First-principles data

With GGA-PBEsol, we obtain for AlCo₂V (No. 225) a volume per atom of 11 Å^3/atom. Measurements on BaIr2P2 (I4/mmm) find a volume of 19.58 Å³/atom (diffraction). Calculations on BaIr₂P₂ (No. 139) with SCAN+rVV10 yield a volume per atom of 19 Å^3/atom. With GGA-PBEsol, we obtain for AgCd₄LaMg (No. 123) a formation energy from the elements of -0.1 eV per atom. Calculations on SSeZr (No. 8) with r2SCAN+D3(BJ) yield a highest Γ-point phonon frequency of the simulation cell of 326.8 1/cm and a formation energy referenced to the P63mc phases of ZrS₂ and ZrSe₂ of 3.988 meV per atom. Calculations on Cd₃Pt (No. 47) with HISS yield a volume per atom of 19 Å^3/atom. In the lab, CuInTe2 (I-42d) shows a volume of 29.33 Å³/atom (diffraction). Calculations on CuInTe₂ (No. 160) with r²SCAN yield a volume per atom of 30 Å^3/atom. Calculations on CsNaPRb (No. 186) with r²SCAN yield an electron band mass of 0.19 m₀. With MACE-MPA-0 (machine-learned potential), we obtain for As₂MgO₆ (No. 12) a lowest zone-center optical phonon frequency (negative if imaginary) of 93.09 1/cm. Calculations on BiGaSe₃ (No. 160) with rVV10 yield a volume per atom of 26 Å^3/atom. Calculations on ordered MgS₀.₅Te₀.₅ (No. 156) (at a pressure of 4 GPa) with PBE0 yield a theoretical band-gap energy of 3.2 eV. Calculations on AgCu₂Pt₄Ti₃ (No. 47) with optB88-vdW yield a DOS near E_F (about ±0.4 eV) of 0.673 states/eV per atom. With r2SCAN+SOC, we obtain for AuCuHgS₄Sn (No. 82) a volume per atom of 23 Å^3/atom. With GGA-PBEsol, we obtain for CsPRb₂ (No. 225) an elastic constant C44 of 10.76 GPa, a ν (Hill average) of 0.300, a polycrystalline P-wave velocity of 2.546 km/s, a transverse sound velocity v_t of the polycrystalline aggregate of 1.360 km/s and an elastic Debye temperature θ_D of 137.2 K. With r²SCAN, we obtain for Co₂InSc (No. 65) a unit-cell parameter a of 6.003 angstrom, a b of 6.005 angstrom, a c-axis length of 3.240 angstrom, a mass density of 7.896 g cm⁻³, an average distance from each atom to its closest neighbor of 2.670 angstrom and an average bond length from In to its 14 closest atoms of 2.846 angstrom. Calculations on AsAuO₄ (No. 15) (fixed AuPO₄ cell) with HSE06+BSE yield a binding energy of the lowest Q = 0 exciton of 1.901 eV. With r²SCAN, we obtain for GaTa₃ (No. 223) a mass density of 14.80 g cm⁻³, an average distance from each atom to its closest neighbor of 2.657 angstrom, a unit-cell parameter a of 5.161 angstrom and an average of the 14 shortest interatomic distances from the Ta site of 2.999 angstrom.